V₅Mn₆Ge in Cmmm
functional: DFT-PBEsol
remark: without LO-TO splitting
top optical phonon: 368 cm-1

MgZr₂Mo in P4/mmm
functional: PET-MAD-S 1.6 (machine-learned potential)
energy of formation: 0.0 eV/atom

Tl₂HgSiSe₄ in I4̄2m
functional: hybrid DFT (HSE06)
calculated widest gap near the Fermi level: 1.430 eV
calculated gap between filled and empty levels: 1.430 eV

lead metasilicate in Pm3̄m
functional: AM05
bulk modulus: 224 GPa
lab value: PbSiO3 (P2/c): bulk modulus 52 GPa (synchrotron X-ray diffraction in a diamond anvil cell with helium)

MnPt₂Se₆ in C2/m
functional: r2SCAN+rVV10
energy of formation: -0.5 eV/atom

(110)-oriented MgScPtAu surface in F4̄3m, 6.9 Å thick film
functional: MS0
work function: 4.0 eV

Ti₅In₆ in Immm, neutral titanium vacancy (site 3 of 3), calculated in a cell of 33 atoms
functional: DFT (r2SCAN)
density of states within about 0.4 eV of the Fermi level: 0.797 states/eV per atom

LaRhGa₄Si₂ in P4/mmm
functional: PET-OMat-S (machine-learned potential)
energy of formation: -0.5 eV/atom

BaAg₆P₂ in P4/mmm, neutral silver vacancy (14-fold site), calculated in a cell of 36 atoms
functional: r2SCAN-L
remark: doubtful
density of states within about 0.4 eV of the Fermi level: 0.274 states/eV per atom

BaAl₂Te₄ in P4/nbm
functional: N12
remark: doubtful: it includes the strain energy of another functional's geometry
energy of formation: -0.8 eV/atom

cesium lead iodide in Cmcm
functional: DFT-PBEsol
volume: 44 Å³/atom
lab value: CsPbI3 (Pnma): volume 47.46 Å³/atom (295 K, diffraction)

TaPt2Ni in Pmmn, (100) surface, 6.6 Å film
functional: BLYP
work function: 4.4 eV